{"formula": "In₂Ge₂O₇ (indium digermanate)", "sg": "Fd3̄m, cubic", "xc": "HSE06", "theoretical minimum direct band gap [eV]": 3.178, "measured": "In2Ge2O7 (C2/m): band gap = 4.43 eV"}
{"formula": "MgPd₃Au₂", "sg": "P3̄m1, trigonal", "xc": "HSE06", "V/N [A^3/atom]": 16.1}
{"formula": "TaPt₂", "sg": "Immm, orthorhombic", "case": "external pressure of 12 GPa", "xc": "HSEsol", "remark": "without LO-TO splitting", "highest optical phonon frequency at Γ [1/cm]": 193}
{"formula": "Ba2IrCu", "sg": "R3m", "case": "-1.5% biaxial strain in the (0001) plane", "xc": "PET-OMAD-S (machine-learned potential)", "strain energy E_s [meV per atom]": 4.467, "avg. in-plane stress (+ = tension) [GPa]": -1.431}
{"formula": "Al₆GaP₃As₄", "sg": "R3m, rhombohedral", "xc": "SevenNet-l3i5 (machine-learned potential)", "E_form [eV/atom]": -0.54}
{"formula": "MgGeSe2", "sg": "R-3m", "xc": "TASK", "theoretical minimum direct band gap [eV]": 1.855}
{"formula": "TaNbAs₂P₂", "sg": "Cm, monoclinic", "xc": "GGA-PBEsol", "Hill-averaged shear modulus G_H [GPa]": 108.6, "aggregate Young's modulus Y (VRH) [GPa]": 264.6, "ν_H": 0.219, "speed of sound (longitudinal, polycrystalline) [km/s]": 6.111, "transverse elastic wave velocity in the polycrystal [km/s]": 3.667, "θ_D from the mean sound velocity [K]": 473.0}
{"formula": "Li₂Pb₂Se₃", "sg": "C2/m, monoclinic", "xc": "DD-PBE0", "theoretical energy band gap [eV]": 1.15}
{"formula": "Ga2AlP2As", "sg": "Cm", "xc": "LDA", "remark": "doubtful", "CBM effective mass [mₑ]": 0.35}
{"formula": "alpha-elemental tin", "sg": "Fd3̄m, cubic", "case": "biaxial ε_∥ = +4.5%, (001) plane", "xc": "PET-MAD-S 1.6 (machine-learned potential)", "orientation-averaged phonon thermal conductivity at 300 K [W m⁻¹ K⁻¹]": 14.95, "κ_L perpendicular to c at 300 K [W m⁻¹ K⁻¹]": 15.75, "lattice contribution to the c-axis thermal conductivity at 300 K [W m⁻¹ K⁻¹]": 13.35, "κ_l,avg (300 K, no isotope scattering) [W m⁻¹ K⁻¹]": 15.69, "measured": "unstrained Sn (I41/amd): thermal conductivity = 0.516 W/(cm K) (along c, 298.2 K); unstrained Sn (β (white tin), I41/amd): thermal conductivity = 0.759 W/(cm K) (single crystal, in the basal plane, 273.2 K); unstrained Sn (β, I41/amd): thermal conductivity = 67 W/(m K)"}
{"formula": "NiSi2", "sg": "Fm-3m", "case": "-2.25% biaxial strain in the (110) plane, other dimensions held", "xc": "GGA-PBEsol", "density of states within about 0.2 eV of the Fermi energy [states/eV per atom]": 0.293, "⟨v_F⟩ [10⁵ m/s]": 6.185, "isotropically averaged Drude plasma energy [eV]": 5.390, "(ρλ)_avg over directions [10⁻¹⁶ Ω m²]": 13.12, "strain energy E_s [meV per atom]": 15.96, "avg. in-plane stress (+ = tension) [GPa]": -9.317, "measured": "unstrained NiSi2 (Fm-3m): plasma energy = 4.6 eV (Drude fit to optical constants)"}
{"formula": "CaLi2As2", "sg": "P-3m1", "xc": "r²SCAN", "ρλ along the c-axis [10⁻¹⁶ Ω m²]": 159.3}
{"formula": "K4AuI2Cl", "sg": "P2/m", "xc": "GGA-PBEsol", "V/N [A^3/atom]": 38.0}
{"formula": "Sn₂PtSe₃S₃", "sg": "P1, triclinic", "xc": "OFR2", "hole eff. mass (directional harmonic avg.) [mₑ]": 0.492}
{"formula": "Sr₂Au₂CoO₂S₂", "sg": "I4/mmm, tetragonal", "xc": "HISS", "highest spin magnetic moment among all atomic sites [μ_B]": 2.654}
{"formula": "GaTaSe₄", "sg": "P2/c, monoclinic", "xc": "HSE06", "CBM effective mass [mₑ]": 0.85}
{"formula": "Cu₃AuN", "sg": "Pm3̄m, cubic", "xc": "TM", "E_form [eV/atom]": 0.20}
{"formula": "Y2Ag2Se3S", "sg": "Cm", "case": "at 2 GPa", "xc": "r²SCAN", "remark": "without LO-TO splitting", "highest optical phonon frequency at Γ [1/cm]": 289}
{"formula": "Au3Ag2In", "sg": "P-6m2", "xc": "PET-OMat-S (machine-learned potential)", "V/N [A^3/atom]": 18.9}
{"formula": "Ag₃SbTe₃", "sg": "R3c, rhombohedral", "xc": "HSE06", "E_form [eV/atom]": -0.14}
{"formula": "Hf₅Pt₃", "sg": "P4̄m2, tetragonal", "case": "cell parameters taken from Ti₅Pt₃", "xc": "r²SCAN", "lowest zone-center optical phonon frequency (negative if imaginary) [1/cm]": 98.56}
{"formula": "RbKZn₂P₂", "sg": "P3̄m1, trigonal", "xc": "r²SCAN", "hole eff. mass (directional harmonic avg.) [mₑ]": 0.220}
{"formula": "KNaLiAlH₆", "sg": "F4̄3m, cubic", "xc": "GGA-PBEsol", "CBM effective mass [mₑ]": 0.51}
{"formula": "zinc-blende cadmium(II) selenide", "case": "biaxial ε_∥ = -1.5%, (111) plane", "xc": "bond-order (force field)", "strain energy E_s [meV per atom]": 3.947, "avg. in-plane stress (+ = tension) [GPa]": -1.575}
{"formula": "AuGaTe2", "sg": "I-42d", "xc": "SOGGA", "E_form [eV/atom]": -0.14}
{"formula": "wurtz-stannite Ag₂CdSiS₄", "case": "biaxial ε_∥ = +1.2%, (010) plane", "xc": "HSE06", "theoretical energy band gap [eV]": 2.22, "measured": "unstrained Ag2CdSiS4 (Pmn21): band gap = 2.56 eV (powder, diffuse reflectance)"}
{"formula": "V₂Pt₃Ir₃", "sg": "P6̄m2, hexagonal", "xc": "HSE06", "theoretical energy band gap [eV]": 0.00}
{"formula": "CdHg₂Mn₂O₅", "sg": "R3m, rhombohedral", "case": "cell parameters taken from CdHg₂Zn₂O₅", "xc": "r²SCAN", "⟨d_NN⟩ [Å]": 2.052, "mean distance between the manganese site and the 4 closest atoms [Å]": 1.995}
{"formula": "Sr₄MgAsP₇", "sg": "Cm, monoclinic", "xc": "DSH", "theoretical energy band gap [eV]": 1.84}
{"formula": "SrClI", "sg": "P4/nmm, tetragonal", "xc": "r²SCAN", "static dielectric constant κ": 10.9}
{"formula": "Sn₂GeSi", "sg": "R3m, rhombohedral", "xc": "PET-OMAD-S (machine-learned potential)", "bulk modulus B [GPa]": 53}
{"formula": "TaTi₅C₆", "sg": "P3̄m1, trigonal", "xc": "PBEsol+SOC", "remark": "doubtful: it includes the strain energy of another functional's geometry", "E_form [eV/atom]": -0.88}